Relaxed structures from a DFT study of Hf on B's site in BP (F-43m)

They can include metastable forms and reference structures, such as a clean host or a free molecule. Learned potentials proposed many of the starting structures, and made any amorphous part.

A periodic cell (B26HfP27, charge +1), relaxed in HSE06 with forces of up to 0.62 eV/Å left:
54
Lattice="-6.8043 0 6.8043 0 6.8043 6.8043 -6.8043 6.8043 0" pbc="T T T"
Hf -0.477 0.491 0.546
B -6.75 4.45 2.314
B -4.449 6.751 2.316
P -3.382 3.386 3.37
P -5.654 5.655 3.387
P -7.901 7.907 3.396
B -2.25 2.255 4.506
B -4.517 4.518 4.517
B -6.777 6.781 4.532
P -5.659 3.395 5.64
P -7.927 5.661 5.65
P -3.394 5.659 5.639
P -10.181 7.922 5.634
P -7.917 10.185 5.635
P -5.657 7.93 5.651
B -4.462 2.311 6.742
B -2.309 4.461 6.742
B -6.779 4.533 6.779
B -9.055 6.797 6.79
B -4.527 6.783 6.779
B -6.794 9.057 6.791
P -7.907 3.401 7.892
P -10.182 5.652 7.908
P -5.658 5.663 7.915
P -7.926 7.929 7.916
P -3.394 7.913 7.892
P -10.201 10.203 7.905
P -5.649 10.186 7.907
P -12.11 8.133 8.13
P -8.13 12.109 8.127
B -4.509 9.058 9.05
B -9.054 4.513 9.051
B -4.532 4.537 9.064
B -6.792 6.797 9.051
B -13.558 9.107 9.105
B -9.058 9.061 9.057
B -9.1 13.565 9.103
P -7.921 5.653 10.17
P -10.194 7.919 10.195
P -5.649 7.926 10.17
P -12.467 10.248 10.232
P -7.916 10.195 10.193
P -10.243 12.472 10.231
B -9.108 6.765 11.259
B -11.336 9.069 11.333
B -6.765 9.11 11.258
B -9.064 11.339 11.332
B -6.8 4.571 11.365
B -4.566 6.805 11.364
P -8.112 8.113 12.128
P -10.239 10.243 12.453
P -12.557 12.567 12.532
B -9.101 9.107 13.539
B -11.371 11.375 13.596

A periodic cell (B26HfP27, net moment 1 μB), relaxed in HSE06 with forces of up to 0.10 eV/Å left:
54
Lattice="-6.8043 0 6.8043 0 6.8043 6.8043 -6.8043 6.8043 0" pbc="T T T"
Hf -6.22 6.231 0.496
B -2.343 0.045 2.319
B -0.045 2.348 2.318
P -3.42 3.421 3.367
P -5.704 5.703 3.385
P -7.96 7.961 3.386
B -4.484 0.044 4.46
B -2.291 2.29 4.529
B -0.042 4.49 4.463
B -4.552 4.555 4.505
B -6.829 6.831 4.525
P -5.683 3.419 5.639
P -7.946 5.682 5.648
P -3.416 5.683 5.64
P -5.681 7.948 5.648
P -10.214 7.959 5.646
P -7.957 10.218 5.647
B -4.497 2.342 6.77
B -2.338 4.499 6.77
B -6.811 4.551 6.79
B -9.08 6.828 6.779
B -4.549 6.813 6.79
B -6.828 9.079 6.78
P -7.951 3.414 7.909
P -10.204 5.698 7.881
P -5.678 5.68 7.917
P -7.946 7.947 7.913
P -3.411 7.952 7.909
P -10.211 10.212 7.919
P -5.699 10.205 7.881
P -12.327 8.265 8.112
P -8.249 12.33 8.107
B -9.097 4.546 9.047
B -4.546 9.098 9.045
B -4.551 4.551 9.069
B -6.811 6.812 9.055
B -11.304 6.85 9.103
B -9.07 9.07 9.068
B -6.85 11.307 9.105
P -7.95 5.676 10.169
P -10.163 7.93 10.224
P -5.675 7.952 10.169
P -12.502 10.212 10.198
P -7.929 10.164 10.223
P -10.208 12.5 10.197
B -11.341 9.069 11.33
B -9.066 11.34 11.331
B -9.031 6.8 11.362
B -6.798 9.033 11.362
P -12.256 12.256 12.078
P -10.157 10.158 12.449
P -7.825 7.824 12.531
B -11.287 11.288 13.528
B -9.019 9.02 13.59

A periodic cell (B26HfP27, charge -1), relaxed in HSE06 with forces of up to 0.13 eV/Å left:
54
Lattice="-6.8043 0 6.8043 0 6.8043 6.8043 -6.8043 6.8043 0" pbc="T T T"
Hf -6.171 6.184 0.055
B -2.307 0.047 2.318
B -4.542 2.29 2.257
B -0.045 2.314 2.317
B -2.288 4.544 2.26
P -3.419 3.42 3.398
P -5.705 5.705 3.385
P -7.968 7.972 3.41
B -4.472 0.102 4.532
B -9.059 4.548 4.527
B -0.104 4.483 4.538
B -4.565 4.564 4.525
B -6.83 6.831 4.537
B -4.548 9.063 4.528
B -2.295 2.298 4.576
P -5.687 3.426 5.659
P -7.951 5.691 5.663
P -3.426 5.687 5.659
P -10.226 7.987 5.704
P -5.69 7.952 5.663
P -7.986 10.23 5.705
B -4.533 2.35 6.832
B -2.349 4.533 6.833
B -6.821 4.556 6.809
B -9.082 6.834 6.81
B -4.554 6.822 6.809
B -6.833 9.084 6.809
P -7.951 3.404 7.924
P -10.217 5.682 7.899
P -5.686 5.687 7.939
P -7.951 7.953 7.942
P -3.4 7.953 7.923
P -10.242 10.242 7.946
P -5.681 10.219 7.898
P -12.45 8.142 8.031
P -8.131 12.446 8.031
B -4.567 4.568 9.102
B -11.366 6.833 9.067
B -6.814 6.814 9.092
B -9.091 9.091 9.07
B -6.832 11.361 9.07
P -7.96 5.668 10.202
P -10.213 7.932 10.187
P -5.665 7.959 10.199
P -12.535 10.213 10.216
P -7.929 10.209 10.188
P -10.203 12.534 10.21
B -9.081 6.812 11.331
B -6.811 9.077 11.332
P -11.955 11.96 11.877
P -7.857 7.851 12.439
P -10.13 10.133 12.448
B -8.998 9.002 13.587
B -11.223 11.227 13.594

A periodic cell (B26HfP27, charge +2, net moment 1 μB), relaxed in HSE06 with forces of up to 0.18 eV/Å left:
54
Lattice="-6.8043 0 6.8043 0 6.8043 6.8043 -6.8043 6.8043 0" pbc="T T T"
Hf -0.421 0.431 0.592
P -3.386 3.388 3.361
P -5.665 5.665 3.373
P -7.9 7.906 3.391
B -2.253 2.257 4.49
B -4.526 4.523 4.492
B -6.779 6.784 4.525
B -4.571 0.007 4.563
P -5.664 3.413 5.626
P -7.927 5.663 5.647
P -3.415 5.663 5.624
P -10.173 7.922 5.627
P -5.659 7.93 5.648
P -7.917 10.177 5.627
B -4.461 2.322 6.699
B -2.321 4.462 6.696
B -6.781 4.537 6.775
B -9.053 6.799 6.784
B -4.532 6.785 6.774
B -6.795 9.056 6.785
P -7.904 3.405 7.894
P -10.176 5.653 7.902
P -5.663 5.668 7.915
P -7.924 7.927 7.912
P -3.4 7.909 7.894
P -10.201 10.207 7.94
P -5.65 10.181 7.902
P -8.218 12.07 8.145
P -12.059 8.228 8.161
B -9.053 4.516 9.05
B -4.514 9.057 9.049
B -4.542 4.549 9.071
B -11.264 6.758 9.089
B -6.794 6.799 9.05
B -13.558 9.123 9.102
B -9.05 9.053 9.058
B -6.762 11.265 9.086
B -9.114 13.567 9.098
P -7.92 5.654 10.17
P -10.189 7.928 10.205
P -5.652 7.925 10.171
P -7.921 10.192 10.204
P -12.463 10.257 10.252
P -10.249 12.469 10.25
B -9.102 6.76 11.264
B -11.33 9.071 11.338
B -6.766 9.098 11.268
B -9.065 11.333 11.336
B -6.805 4.579 11.37
P -8.079 8.071 12.18
P -10.225 10.23 12.466
P -12.542 12.553 12.546
B -9.082 9.085 13.552
B -11.358 11.362 13.598

A periodic cell (B26HfP27, charge -1, net moment 2 μB), relaxed in HSE06 with forces of up to 0.11 eV/Å left:
54
Lattice="-6.8043 0 6.8043 0 6.8043 6.8043 -6.8043 6.8043 0" pbc="T T T"
B -4.511 2.288 2.241
B -2.282 0.062 2.327
B -6.735 4.531 2.31
P -3.375 3.427 3.371
P -5.64 5.714 3.366
P -7.897 7.967 3.372
B -4.518 0.029 4.529
B -6.772 2.296 4.513
B -2.233 2.287 4.513
B -4.52 4.57 4.508
B -6.778 6.829 4.521
B -9.054 4.549 4.556
P -5.65 3.425 5.632
P -3.382 5.705 5.626
P -10.181 7.96 5.635
P -5.646 7.963 5.643
P -7.905 10.231 5.631
P -7.914 5.692 5.652
B -4.527 2.281 6.747
B -2.302 4.507 6.714
B -9.047 2.286 6.772
B -11.316 4.553 6.773
B -6.779 4.557 6.784
B -9.051 6.828 6.784
B -4.514 6.82 6.785
B -6.787 9.096 6.786
Hf -7.257 13.23 7.255
P -7.906 3.416 7.907
P -10.19 5.697 7.907
P -5.652 5.687 7.912
P -3.368 7.944 7.904
P -7.919 7.956 7.911
P -10.237 10.179 7.88
P -5.655 10.237 7.904
P -12.384 8.03 7.956
P -8.563 11.84 8.53
B -9.046 4.559 9.04
B -6.759 2.314 9.068
B -4.532 4.552 9.059
B -11.297 6.847 9.061
B -6.783 6.825 9.053
B -9.055 9.077 9.056
P -7.92 5.687 10.173
P -10.184 7.945 10.171
P -5.644 7.961 10.177
P -12.468 10.236 10.183
P -7.9 10.198 10.22
P -10.223 12.505 10.234
B -6.766 4.55 11.302
B -9.069 6.842 11.285
B -11.317 9.095 11.317
P -7.968 8.018 12.342
P -12.417 12.463 12.388
P -10.191 10.219 12.472

A periodic cell (B26HfP27, charge -1), relaxed in HSE06 with forces of up to 0.34 eV/Å left:
54
Lattice="-6.8043 0 6.8043 0 6.8043 6.8043 -6.8043 6.8043 0" pbc="T T T"
B -4.516 2.286 2.239
B -2.295 0.074 2.325
B -6.714 4.535 2.322
P -3.38 3.426 3.373
P -5.632 5.708 3.367
P -7.906 7.962 3.365
B -4.526 0.03 4.533
B -6.767 2.295 4.523
B -2.23 2.283 4.514
B -4.519 4.582 4.512
B -6.776 6.828 4.515
B -9.055 4.55 4.556
P -5.645 3.433 5.631
P -7.913 5.693 5.649
P -3.383 5.706 5.619
P -10.179 7.962 5.634
P -5.646 7.965 5.639
P -7.911 10.228 5.626
B -4.517 2.291 6.741
B -2.308 4.519 6.686
B -9.055 2.293 6.766
B -11.312 4.549 6.768
B -6.779 4.559 6.781
B -9.049 6.829 6.781
B -4.516 6.821 6.778
B -6.789 9.098 6.783
Hf -7.271 13.19 7.312
P -7.912 3.418 7.903
P -10.186 5.695 7.905
P -5.652 5.689 7.909
P -12.373 8.026 7.942
P -7.919 7.958 7.91
P -3.376 7.952 7.908
P -10.226 10.193 7.874
P -5.652 10.235 7.911
P -8.564 11.84 8.555
B -9.049 4.556 9.041
B -6.769 2.304 9.054
B -4.534 4.549 9.055
B -11.292 6.843 9.06
B -6.783 6.826 9.051
B -9.053 9.083 9.053
P -7.92 5.689 10.175
P -10.178 7.949 10.169
P -5.645 7.963 10.175
P -12.471 10.227 10.173
P -7.9 10.199 10.225
P -10.229 12.499 10.235
B -6.768 4.545 11.302
B -9.064 6.846 11.294
B -11.318 9.094 11.311
P -7.945 7.998 12.368
P -12.43 12.468 12.397
P -10.191 10.219 12.464

A periodic cell (B26HfP27, charge +1), relaxed in DD-RSH-CAM with forces of up to 0.16 eV/Å left:
54
Lattice="-6.8043 0 6.8043 0 6.8043 6.8043 -6.8043 6.8043 0" pbc="T T T"
Hf -0.49 0.494 0.536
B -6.75 4.451 2.314
B -4.448 6.749 2.318
P -3.382 3.386 3.37
P -5.654 5.655 3.385
P -7.901 7.906 3.396
B -2.25 2.255 4.506
B -4.517 4.518 4.518
B -6.777 6.781 4.532
P -5.66 3.394 5.639
P -7.927 5.66 5.649
P -3.393 5.66 5.639
P -10.181 7.92 5.633
P -7.915 10.185 5.633
P -5.656 7.93 5.65
B -4.461 2.312 6.739
B -2.308 4.461 6.739
B -6.779 4.532 6.779
B -9.054 6.797 6.79
B -4.526 6.783 6.779
B -6.793 9.057 6.791
P -7.908 3.401 7.892
P -10.183 5.652 7.906
P -5.658 5.663 7.915
P -7.925 7.928 7.915
P -3.396 7.914 7.892
P -10.199 10.203 7.904
P -5.649 10.187 7.906
P -12.105 8.136 8.133
P -8.133 12.109 8.128
B -9.054 4.514 9.052
B -4.531 4.536 9.063
B -6.791 6.796 9.051
B -13.559 9.108 9.104
B -9.056 9.06 9.058
B -4.511 9.059 9.051
B -9.102 13.567 9.104
P -7.92 5.653 10.171
P -10.191 7.918 10.197
P -5.649 7.925 10.171
P -12.467 10.247 10.231
P -7.913 10.194 10.194
P -10.243 12.472 10.231
B -9.105 6.764 11.261
B -11.335 9.068 11.333
B -6.765 9.107 11.261
B -9.063 11.338 11.331
B -6.797 4.572 11.366
B -4.567 6.804 11.366
P -8.111 8.112 12.135
P -10.24 10.245 12.452
P -12.56 12.57 12.535
B -9.105 9.11 13.541
B -11.372 11.376 13.595

A periodic cell (B26HfP27, net moment 1 μB), relaxed in DD-RSH-CAM with forces of up to 0.37 eV/Å left:
54
Lattice="-6.8043 0 6.8043 0 6.8043 6.8043 -6.8043 6.8043 0" pbc="T T T"
Hf -6.212 6.229 0.499
B -2.347 0.052 2.323
B -0.05 2.35 2.32
P -3.419 3.419 3.369
P -5.705 5.705 3.387
P -7.957 7.96 3.388
B -4.484 0.05 4.459
B -2.289 2.288 4.531
B -0.046 4.49 4.461
B -4.552 4.555 4.505
B -6.829 6.831 4.53
P -5.686 3.421 5.636
P -7.946 5.681 5.648
P -3.418 5.686 5.637
P -5.68 7.948 5.648
P -10.212 7.957 5.648
P -7.955 10.216 5.649
B -4.498 2.343 6.765
B -2.34 4.499 6.765
B -6.811 4.553 6.792
B -9.078 6.827 6.781
B -4.549 6.813 6.791
B -6.828 9.077 6.781
P -7.953 3.416 7.906
P -10.205 5.697 7.88
P -5.678 5.679 7.917
P -7.945 7.946 7.914
P -3.413 7.955 7.906
P -10.213 10.213 7.917
P -5.699 10.206 7.88
P -12.321 8.275 8.119
P -8.264 12.323 8.117
B -9.098 4.546 9.047
B -4.546 9.1 9.046
B -4.551 4.551 9.071
B -11.304 6.849 9.106
B -6.811 6.811 9.055
B -9.071 9.071 9.065
B -6.85 11.308 9.106
P -7.953 5.677 10.167
P -10.162 7.933 10.224
P -5.677 7.955 10.166
P -12.504 10.213 10.197
P -7.932 10.163 10.223
P -10.209 12.501 10.197
B -11.343 9.069 11.329
B -9.066 11.342 11.33
B -9.03 6.802 11.364
B -6.802 9.032 11.364
P -12.242 12.243 12.063
P -10.154 10.155 12.444
P -7.819 7.817 12.535
B -11.283 11.284 13.528
B -9.016 9.018 13.587

A periodic cell (B26HfP27, charge -1), relaxed in DD-RSH-CAM with forces of up to 0.29 eV/Å left:
54
Lattice="-6.8043 0 6.8043 0 6.8043 6.8043 -6.8043 6.8043 0" pbc="T T T"
Hf -6.169 6.168 0.054
B -2.308 0.047 2.32
B -4.542 2.29 2.257
B -0.046 2.317 2.321
B -2.288 4.545 2.26
P -3.421 3.422 3.397
P -5.705 5.705 3.384
P -7.969 7.973 3.409
B -4.475 0.102 4.535
B -9.057 4.548 4.528
B -0.103 4.484 4.541
B -4.565 4.566 4.526
B -6.83 6.832 4.536
B -4.548 9.06 4.529
B -2.298 2.299 4.574
P -5.688 3.428 5.658
P -7.951 5.693 5.664
P -3.426 5.688 5.659
P -10.228 7.987 5.705
P -5.692 7.952 5.663
P -7.987 10.23 5.704
B -4.532 2.353 6.833
B -2.349 4.534 6.833
B -6.821 4.557 6.809
B -9.084 6.834 6.81
B -4.555 6.823 6.809
B -6.834 9.085 6.809
P -7.95 3.405 7.924
P -10.218 5.682 7.898
P -5.687 5.69 7.938
P -7.951 7.952 7.939
P -3.401 7.952 7.923
P -10.242 10.244 7.948
P -5.681 10.217 7.897
P -12.451 8.148 8.031
P -8.132 12.447 8.031
B -4.569 4.571 9.101
B -11.367 6.832 9.067
B -6.816 6.816 9.092
B -9.09 9.09 9.068
B -6.832 11.361 9.071
P -7.959 5.669 10.202
P -10.212 7.933 10.185
P -5.667 7.959 10.2
P -12.531 10.214 10.217
P -7.931 10.208 10.186
P -10.204 12.531 10.211
B -9.081 6.813 11.332
B -6.812 9.078 11.333
P -11.947 11.952 11.875
P -7.855 7.85 12.44
P -10.128 10.131 12.446
B -8.997 9.001 13.589
B -11.219 11.221 13.595

A periodic cell (B26HfP27, charge +2, net moment 1 μB), relaxed in DD-RSH-CAM with forces of up to 0.20 eV/Å left:
54
Lattice="-6.8043 0 6.8043 0 6.8043 6.8043 -6.8043 6.8043 0" pbc="T T T"
Hf -0.427 0.436 0.596
P -3.386 3.388 3.361
P -5.665 5.665 3.373
P -7.9 7.906 3.392
B -2.254 2.258 4.491
B -4.526 4.523 4.493
B -6.779 6.783 4.525
P -5.665 3.412 5.627
P -7.927 5.663 5.647
P -3.414 5.663 5.624
P -10.173 7.921 5.627
P -5.659 7.931 5.648
P -7.916 10.178 5.627
B -4.462 2.322 6.698
B -2.32 4.463 6.695
B -6.781 4.537 6.774
B -9.053 6.798 6.784
B -4.532 6.785 6.774
B -6.794 9.056 6.784
P -7.903 3.405 7.894
P -10.177 5.652 7.901
P -5.662 5.668 7.915
P -7.924 7.927 7.911
P -3.4 7.909 7.894
P -10.201 10.207 7.938
P -5.65 10.181 7.901
P -8.219 12.068 8.148
P -12.057 8.229 8.165
B -6.794 6.798 9.05
B -4.514 9.058 9.049
B -9.054 4.516 9.05
B -4.542 4.548 9.07
B -11.264 6.755 9.09
B -13.559 9.124 9.104
B -9.049 9.053 9.058
B -6.759 11.265 9.086
B -9.115 13.568 9.1
P -7.919 5.654 10.169
P -10.189 7.927 10.204
P -5.651 7.925 10.17
P -7.92 10.192 10.203
P -12.462 10.257 10.252
P -10.25 12.469 10.251
B -9.102 6.759 11.263
B -11.329 9.07 11.337
B -6.766 9.098 11.267
B -9.064 11.332 11.335
B -6.804 4.579 11.37
B -4.572 6.811 11.367
P -8.08 8.073 12.177
P -10.225 10.231 12.465
P -12.545 12.556 12.548
B -9.083 9.086 13.551
B -11.359 11.363 13.596

A periodic cell (B26HfP27, charge -1, net moment 2 μB), relaxed in DD-RSH-CAM with forces of up to 0.21 eV/Å left:
54
Lattice="-6.8043 0 6.8043 0 6.8043 6.8043 -6.8043 6.8043 0" pbc="T T T"
B -4.512 2.29 2.241
B -2.282 0.062 2.325
B -6.737 4.53 2.313
P -3.374 3.428 3.37
P -5.641 5.714 3.365
P -7.896 7.965 3.369
B -4.515 0.031 4.526
B -6.772 2.297 4.515
B -2.232 2.287 4.512
B -4.519 4.571 4.508
B -6.778 6.829 4.521
B -9.055 4.55 4.559
P -5.649 3.426 5.632
P -3.381 5.706 5.627
P -10.18 7.961 5.633
P -5.649 7.961 5.644
P -7.904 10.232 5.631
P -7.913 5.693 5.652
B -4.525 2.283 6.747
B -2.298 4.511 6.716
B -9.048 2.286 6.771
B -11.317 4.554 6.772
B -6.779 4.556 6.785
B -9.051 6.829 6.784
B -4.514 6.82 6.785
B -6.788 9.097 6.786
Hf -7.243 13.225 7.263
P -7.908 3.416 7.906
P -10.191 5.698 7.906
P -5.652 5.688 7.91
P -3.369 7.945 7.904
P -7.919 7.956 7.91
P -10.235 10.18 7.881
P -5.658 10.24 7.903
P -12.383 8.029 7.953
P -8.571 11.835 8.538
B -9.047 4.56 9.04
B -6.76 2.313 9.066
B -4.535 4.551 9.059
B -11.296 6.847 9.062
B -6.783 6.825 9.052
B -9.056 9.074 9.055
P -7.92 5.688 10.173
P -10.183 7.946 10.172
P -5.645 7.961 10.176
P -12.469 10.234 10.181
P -7.906 10.196 10.222
P -10.223 12.503 10.232
B -6.766 4.55 11.3
B -9.068 6.843 11.288
B -11.32 9.093 11.318
P -7.964 8.014 12.347
P -12.415 12.464 12.383
P -10.193 10.218 12.47

A periodic cell (B26HfP27, charge -1), relaxed in DD-RSH-CAM with forces of up to 0.32 eV/Å left:
54
Lattice="-6.8043 0 6.8043 0 6.8043 6.8043 -6.8043 6.8043 0" pbc="T T T"
B -4.515 2.286 2.239
B -2.294 0.072 2.325
B -6.716 4.535 2.325
P -3.379 3.427 3.373
P -5.633 5.708 3.366
P -7.906 7.961 3.364
B -4.525 0.03 4.533
B -6.765 2.298 4.522
B -4.519 4.584 4.512
B -6.776 6.828 4.514
B -9.034 9.087 4.515
B -9.055 4.55 4.558
P -5.643 3.435 5.631
P -7.912 5.694 5.649
P -3.381 5.707 5.619
P -10.179 7.962 5.633
P -5.648 7.964 5.639
P -7.911 10.23 5.626
B -4.517 2.291 6.74
B -2.304 4.524 6.687
B -9.054 2.292 6.765
B -11.312 4.549 6.768
B -6.778 4.558 6.781
B -9.05 6.829 6.781
B -4.515 6.821 6.777
B -6.789 9.099 6.783
Hf -7.268 13.196 7.323
P -7.912 3.418 7.902
P -10.187 5.694 7.904
P -5.651 5.69 7.907
P -12.375 8.024 7.937
P -7.919 7.957 7.909
P -3.375 7.951 7.908
P -10.226 10.194 7.873
P -5.653 10.236 7.911
P -8.568 11.836 8.56
B -9.049 4.556 9.041
B -6.77 2.302 9.052
B -4.536 4.548 9.056
B -11.293 6.843 9.059
B -6.783 6.826 9.052
B -9.053 9.083 9.052
P -7.92 5.689 10.176
P -10.179 7.949 10.169
P -5.644 7.963 10.174
P -12.473 10.226 10.172
P -7.903 10.197 10.226
P -10.23 12.496 10.236
B -6.768 4.545 11.303
B -9.063 6.848 11.295
B -11.32 9.092 11.311
P -7.94 7.998 12.366
P -12.433 12.471 12.398
P -10.192 10.217 12.463
